First-principles data

With HSE06, we obtain for AgHg₂GaTe₄ (space group I4̄2m, no. 121) a calculated band gap of 0.55 eV.
Calculations on AlGeP (space group R3m, no. 160) with optB88-vdW yield a calculated band gap of 0.58 eV.
With HSEsol, we obtain for Ta₅W (space group P4/mmm, no. 123) a calculated band gap of 0.00 eV.
Calculations on Sr₃SSe₂ (space group Immm, no. 71) with GW (G₀W₀@r2SCAN) yield a calculated band gap of 3.80 eV.
Calculations on RbYS₂ (space group P3̄m1, no. 164) with LDA yield a calculated band gap of 2.24 eV. Experiment gives RbYS2 (R-3m) a band gap of 4.04 eV (doped, band edge in photoluminescence excitation).
Calculations on HgSnCl₆ (space group R3̄, no. 148) with RS-DDH yield a calculated band gap of 3.16 eV.
Calculations on Ba₂Au (space group P3̄m1, no. 164) (under +3% shear between [112̄0] and [0001]) with HSE06 yield a calculated band gap of 0.00 eV.
With LDA, we obtain for GaB₂N₂P (space group I4̄m2, no. 119) a calculated band gap of 0.80 eV.
With HSE06, we obtain for Ba₂Y₂AsP (space group Imma, no. 74) (in the unit cell of Ba₂Sc₂AsP) a calculated band gap of 0.00 eV.
With HSE06, we obtain for CaIn₂S₃O (space group Cm, no. 8) a calculated band gap of 2.56 eV.
With TASK, we obtain for InBr₂I (space group P1̄, no. 2) (at p = 2 GPa) a calculated band gap of 2.95 eV.
With HISS, we obtain for RhNiCu (space group P4mm, no. 99) a calculated band gap of 0.00 eV.
With LDA, we obtain for MgZnGa₄O₈ (space group F4̄3m, no. 216) a calculated band gap of 2.89 eV. As measured, Zn0.5Mg0.5Ga2O4 (alloy, spinel, Fd-3m) has an optical gap of 4.75 eV (single crystal, optical absorption).
Calculations on PbHgSeTe (space group P3m1) with PBEsol yield a calculated band gap of 0.00 eV.
With WC, we obtain for Al₄NP₂As (space group Pmm2, no. 25) (+1% axial strain along [001] at fixed cross-section) a calculated band gap of 0.73 eV.
Calculations on SrNbNO₂ (space group I4cm, no. 108) ([110] axis strained uniaxially by -1%) with HSE06 yield a calculated band gap of 2.88 eV. When unstrained SrNbNO2 (alloy, I4/mcm) is measured, the band gap is 1.9 eV (optical absorption edge).
With rev-vdW-DF2, we obtain for Zr2Ag3 (space group I4/mmm) a calculated band gap of 0.00 eV.
Calculations on YTe₂ (space group P4/nmm, no. 129) with HSE06 yield a calculated band gap of 0.00 eV.
With MS1, we obtain for thortveitite (Sc2Si2O7) (space group C2/m) (+2.4% biaxial strain in the (001) plane) a calculated band gap of 4.80 eV.
With HSE06, we obtain for GaAl₅P₅As (space group Cm, no. 8) ((001) plane strained biaxially by -2%) a calculated band gap of 1.87 eV.
With PBEsol, we obtain for Mn₃PtAs (space group P4̄m2, no. 115) a calculated band gap of 0.00 eV.
Calculations on PtSSe (space group R3̄m, no. 166) (under +1.8% shear between [11̄00] and [0001]) with r2SCAN+D3(BJ) yield a calculated band gap of 0.30 eV.
With HISS, we obtain for Al2B2PAs3 (space group Cm) a calculated band gap of 1.50 eV.
Calculations on γ-tellurium dioxide ([100] axis strained uniaxially by -3.6%) with revPBE0 yield a calculated band gap of 4.98 eV. In the lab, unstrained TeO2 (amorphous) shows an optical gap of 3.44 eV.
Calculations on BiTe (space group Fm-3m) with HSE06 yield a calculated band gap of 0.00 eV.
With PBEsol, we obtain for rock-salt thallium chloride a calculated band gap of 2.09 eV. In experiments on TlCl (Pm-3m), the band gap is 3.2 eV (single crystal, luminescence excitation spectra).
With MS-PBEl, we obtain for ScGaZnO₄ (space group R3m, no. 160) (+1.5% biaxial strain in (0001), no Poisson relaxation) a calculated band gap of 2.51 eV.
Calculations on SrNiGe₃ (space group I4mm, no. 107) with PBEsol yield a calculated band gap of 0.00 eV.
Calculations on Au2Si (space group Cmc21) with PBEsol yield a calculated band gap of 0.00 eV.
With HSE12s, we obtain for MgPd2Zn (space group P4/mmm) a calculated band gap of 0.00 eV.
With r²SCAN, we obtain for In₄GaAsSb₄ (space group Imm2, no. 44) (at p = 1.5 GPa) (remark: doubtful: the gap is so narrow that the bands may be crossed or inverted) a calculated band gap of 0.05 eV.
Calculations on BaScCuTe₃ (space group Cmcm, no. 63) with HSE06 yield a calculated band gap of 0.91 eV.